Simulation summary

| Crystal | Space group | System | Functional | Remark | Result | experiment |
|---|---|---|---|---|---|---|
| Cd3Mg7Se2S8 | P3m1 | temperature: 300 | r²SCAN | - | lattice thermal conductivity in its best direction at 300 K by the Boltzmann equation in r2SCAN 11.51 W/(m K); mean lattice thermal conductivity with one isotope of each element at 300 K by the Boltzmann equation in r2SCAN 8.92 W/(m K); share of the heat-carrying phonons' scattering that is by four-phonon collisions at 300 K by the Boltzmann equation in r2SCAN 17.0 %; free path beyond which half of the heat is carried at 300 K by the Boltzmann equation in r2SCAN 30.7 nm; lattice thermal conductivity along a at 300 K by the Boltzmann equation in r2SCAN 11.51 W/(m K); lattice thermal conductivity along b at 300 K by the Boltzmann equation in r2SCAN 11.51 W/(m K) | - |
| La4YbSi3O13 | P63 | temperature: 300 | r²SCAN | - | lattice thermal conductivity in its best direction at 300 K by the Boltzmann equation in r2SCAN 1.76 W/(m K); mean lattice thermal conductivity with one isotope of each element at 300 K by the Boltzmann equation in r2SCAN 1.47 W/(m K); share of the heat-carrying phonons' scattering that is by four-phonon collisions at 300 K by the Boltzmann equation in r2SCAN 21.8 %; free path beyond which half of the heat is carried at 300 K by the Boltzmann equation in r2SCAN 22.3 nm; lattice thermal conductivity along a at 300 K by the Boltzmann equation in r2SCAN 1.31 W/(m K); lattice thermal conductivity along b at 300 K by the Boltzmann equation in r2SCAN 1.31 W/(m K) | - |
| In2TlKTeSe3 | C2 | temperature: 300 | r2SCAN+rVV10 | - | lattice thermal conductivity in its best direction at 300 K by the Boltzmann equation in r2SCAN 0.93 W/(m K); mean lattice thermal conductivity with one isotope of each element at 300 K by the Boltzmann equation in r2SCAN 0.51 W/(m K); share of the heat-carrying phonons' scattering that is by four-phonon collisions at 300 K by the Boltzmann equation in r2SCAN 29.0 %; free path beyond which half of the heat is carried at 300 K by the Boltzmann equation in r2SCAN 4.2 nm; lattice thermal conductivity along a at 300 K by the Boltzmann equation in r2SCAN 0.93 W/(m K); lattice thermal conductivity along b at 300 K by the Boltzmann equation in r2SCAN 0.27 W/(m K) | - |
| AlLiO2 | Pnma | temperature: 300, grain: 20 | r2SCAN+rVV10 | - | lattice thermal conductivity in its best direction at 300 K by the Boltzmann equation in r2SCAN 24.47 W/(m K); mean lattice thermal conductivity with one isotope of each element at 300 K by the Boltzmann equation in r2SCAN 18.49 W/(m K); share of the heat-carrying phonons' scattering that is by four-phonon collisions at 300 K by the Boltzmann equation in r2SCAN 8.7 %; free path beyond which half of the heat is carried at 300 K by the Boltzmann equation in r2SCAN 19.8 nm; lattice thermal conductivity along a at 300 K by the Boltzmann equation in r2SCAN 15.43 W/(m K); lattice thermal conductivity along b at 300 K by the Boltzmann equation in r2SCAN 24.47 W/(m K) | AlLiO2 (P41212): thermal conductivity 13.5 W/(m K) (300 K, experimental value quoted from Ortiz et al.) |
| Cd2Mg4SeS5 | P3m1 | temperature: 300 | r²SCAN | - | lattice thermal conductivity in its best direction at 300 K by the Boltzmann equation in r2SCAN 11.97 W/(m K); mean lattice thermal conductivity with one isotope of each element at 300 K by the Boltzmann equation in r2SCAN 9.35 W/(m K); share of the heat-carrying phonons' scattering that is by four-phonon collisions at 300 K by the Boltzmann equation in r2SCAN 16.8 %; free path beyond which half of the heat is carried at 300 K by the Boltzmann equation in r2SCAN 35.1 nm; lattice thermal conductivity along a at 300 K by the Boltzmann equation in r2SCAN 11.97 W/(m K); lattice thermal conductivity along b at 300 K by the Boltzmann equation in r2SCAN 11.97 W/(m K) | - |
| SnAs2 | Pnma | temperature: 300 | r²SCAN | - | lattice thermal conductivity in its best direction at 300 K by the Boltzmann equation in r2SCAN 17.84 W/(m K); mean lattice thermal conductivity with one isotope of each element at 300 K by the Boltzmann equation in r2SCAN 8.55 W/(m K); share of the heat-carrying phonons' scattering that is by four-phonon collisions at 300 K by the Boltzmann equation in r2SCAN 9.3 %; free path beyond which half of the heat is carried at 300 K by the Boltzmann equation in r2SCAN 52.4 nm; lattice thermal conductivity along a at 300 K by the Boltzmann equation in r2SCAN 4.25 W/(m K); lattice thermal conductivity along b at 300 K by the Boltzmann equation in r2SCAN 17.84 W/(m K) | - |
| Tm2O3 | R-3c | temperature: 300 | r²SCAN | - | lattice thermal conductivity in its best direction at 300 K by the Boltzmann equation in r2SCAN 15.32 W/(m K); mean lattice thermal conductivity with one isotope of each element at 300 K by the Boltzmann equation in r2SCAN 15.01 W/(m K); share of the heat-carrying phonons' scattering that is by four-phonon collisions at 300 K by the Boltzmann equation in r2SCAN 4.0 %; free path beyond which half of the heat is carried at 300 K by the Boltzmann equation in r2SCAN 136.7 nm; lattice thermal conductivity along a at 300 K by the Boltzmann equation in r2SCAN 15.32 W/(m K); lattice thermal conductivity along b at 300 K by the Boltzmann equation in r2SCAN 15.32 W/(m K) | Tm2O3 (Ia-3): thermal conductivity 9.64 W/(m K) (300 K) |
| In4RaSe7 | Pmn21 | temperature: 300 | r²SCAN | - | lattice thermal conductivity in its best direction at 300 K by the Boltzmann equation in r2SCAN 0.43 W/(m K); mean lattice thermal conductivity with one isotope of each element at 300 K by the Boltzmann equation in r2SCAN 0.39 W/(m K); share of the heat-carrying phonons' scattering that is by four-phonon collisions at 300 K by the Boltzmann equation in r2SCAN 20.1 %; free path beyond which half of the heat is carried at 300 K by the Boltzmann equation in r2SCAN 6.3 nm; lattice thermal conductivity along a at 300 K by the Boltzmann equation in r2SCAN 0.31 W/(m K); lattice thermal conductivity along b at 300 K by the Boltzmann equation in r2SCAN 0.42 W/(m K) | - |
| trirutile MgSb2O6 | - | temperature: 300 | r²SCAN | - | lattice thermal conductivity in its best direction at 300 K by the Boltzmann equation in r2SCAN 32.96 W/(m K); mean lattice thermal conductivity with one isotope of each element at 300 K by the Boltzmann equation in r2SCAN 29.85 W/(m K); share of the heat-carrying phonons' scattering that is by four-phonon collisions at 300 K by the Boltzmann equation in r2SCAN 2.6 %; free path beyond which half of the heat is carried at 300 K by the Boltzmann equation in r2SCAN 111.3 nm; lattice thermal conductivity along a at 300 K by the Boltzmann equation in r2SCAN 27.62 W/(m K); lattice thermal conductivity along b at 300 K by the Boltzmann equation in r2SCAN 27.62 W/(m K) | - |
| pyrochlore Y2Ge2O7 | Fd-3m | temperature: 300 | r²SCAN | - | lattice thermal conductivity in its best direction at 300 K by the Boltzmann equation in r2SCAN 7.62 W/(m K); mean lattice thermal conductivity with one isotope of each element at 300 K by the Boltzmann equation in r2SCAN 7.65 W/(m K); share of the heat-carrying phonons' scattering that is by four-phonon collisions at 300 K by the Boltzmann equation in r2SCAN 7.0 %; free path beyond which half of the heat is carried at 300 K by the Boltzmann equation in r2SCAN 50.2 nm; lattice thermal conductivity along a at 300 K by the Boltzmann equation in r2SCAN 7.62 W/(m K); lattice thermal conductivity along b at 300 K by the Boltzmann equation in r2SCAN 7.62 W/(m K) | - |
| VO | Pbcm | temperature: 300, grain: 20 | r²SCAN | without scattering by spins | lattice thermal conductivity in its best direction at 300 K by the Boltzmann equation in r2SCAN 48.62 W/(m K); mean lattice thermal conductivity with one isotope of each element at 300 K by the Boltzmann equation in r2SCAN 38.71 W/(m K); lattice thermal conductivity along a at 300 K by the Boltzmann equation in r2SCAN 34.28 W/(m K); lattice thermal conductivity along b at 300 K by the Boltzmann equation in r2SCAN 33.16 W/(m K); lattice thermal conductivity along c at 300 K by the Boltzmann equation in r2SCAN 48.62 W/(m K) | - |
| PtPdKCs3C4 | Cm | temperature: 300 | r²SCAN | - | lattice thermal conductivity in its best direction at 300 K by the Boltzmann equation in r2SCAN 6.69 W/(m K); mean lattice thermal conductivity with one isotope of each element at 300 K by the Boltzmann equation in r2SCAN 2.70 W/(m K); share of the heat-carrying phonons' scattering that is by four-phonon collisions at 300 K by the Boltzmann equation in r2SCAN 22.7 %; free path beyond which half of the heat is carried at 300 K by the Boltzmann equation in r2SCAN 10.1 nm; lattice thermal conductivity along a at 300 K by the Boltzmann equation in r2SCAN 0.70 W/(m K); lattice thermal conductivity along b at 300 K by the Boltzmann equation in r2SCAN 0.67 W/(m K) | - |